Simulation summary

DD-r²SCANH run on ScIn2N3 in P3m1, No. 156 finished: calculated widest DOS gap near the Fermi level EF = 1.745 eV, calculated occupied-unoccupied gap = 1.745 eV
r²SCAN+rVV10 run on ordered Sr0.25Ca0.75HfO3 in Pm, No. 6 finished: calculated widest DOS gap near the Fermi level EF = 4.970 eV, calculated occupied-unoccupied gap = 4.970 eV
DSH run on Bi2Ge3O9 in P63/m, Ni substituting for Ge, 1 in 6 (remark: doubtful) finished: calculated widest DOS gap near the Fermi level EF = 3.287 eV
HSE06 hybrid DFT run on Ga2SSeTe in Cc, No. 9 finished: calculated widest DOS gap near the Fermi level EF = 2.547 eV, calculated occupied-unoccupied gap = 2.547 eV
evGW0@PBEsol run on MgAl2Se4 in P-42m, No. 111, Ga_Al, 1/8 substitution finished: calculated widest DOS gap near the Fermi level EF = 3.079 eV, calculated occupied-unoccupied gap = 3.079 eV
DFT-LDA run on Al8P5Sb3 in Amm2 finished: calculated widest DOS gap near the Fermi level EF = 0.638 eV, calculated occupied-unoccupied gap = 0.638 eV
HSE12s run on SnTi3O7 in P21/m, No. 11 finished: calculated widest DOS gap near the Fermi level EF = 2.712 eV, calculated occupied-unoccupied gap = 2.712 eV
mBEEF run on Sb2SeTe2 in P-1, No. 2, P_Se (3-fold site), 1/6 substitution finished: calculated widest DOS gap near the Fermi level EF = 0.255 eV, calculated occupied-unoccupied gap = 0.000 eV; vs observed: undoped Sb2SeTe2 (alloy, R-3m): band gap = 0.42 eV (98 K, FTIR)
HSE06 hybrid DFT run on monoclinic gallium(III) sulfide in Cc, No. 9, Te_Ga (site 1 of 2), 1/24 substitution finished: calculated widest DOS gap near the Fermi level EF = 1.014 eV, calculated occupied-unoccupied gap = 1.014 eV, total magnetic moment per cell = 1 μB, maximum site-projected spin moment = 0.260 μB; vs observed: undoped Ga2S3 (Cc): band gap = 2.8 eV
HSE06 hybrid DFT run on AgCuFe2O4 in P-6m2, No. 187 finished: calculated widest DOS gap near the Fermi level EF = 1.605 eV, calculated occupied-unoccupied gap = 1.605 eV, maximum site-projected spin moment = 4.218 μB
HSE06 hybrid DFT run on CsLaCdTe3 in Cmcm finished: calculated widest DOS gap near the Fermi level EF = 2.500 eV, calculated occupied-unoccupied gap = 2.500 eV
HSE06 hybrid DFT run on Ga3AlN3P in Pm, No. 6, neutral N_i, 32-site supercell (remark: doubtful) finished: calculated widest DOS gap near the Fermi level EF = 0.452 eV
HSE06 hybrid DFT run on AgGaSe2 in P-4m2, Zn substituting for Ga, 1 in 8 finished: calculated widest DOS gap near the Fermi level EF = 0.957 eV, calculated occupied-unoccupied gap = 0.000 eV; vs observed: undoped AgGaSe2 (I-42d): band gap = 1.76 eV (single crystal, 295 K, optical absorption edge)
DD-RSH-CAM run on Li2Cu2TiS4 in I-42m, No. 121, neutral Va_S, 36-site supercell finished: calculated widest DOS gap near the Fermi level EF = 2.829 eV, calculated occupied-unoccupied gap = 2.829 eV
evGW0@r²SCAN run on γ-Ba4Ta2O9 in P63/m, No. 176, Mg_Ba (site 2 of 3), 1/8 substitution finished: calculated widest DOS gap near the Fermi level EF = 5.734 eV, calculated occupied-unoccupied gap = 5.734 eV
DD-RSH-CAM run on stillwellite-type LaBSiO5 in P31, No. 144, neutral Si_i, 24-site supercell finished: calculated widest DOS gap near the Fermi level EF = 4.947 eV, calculated occupied-unoccupied gap = 4.947 eV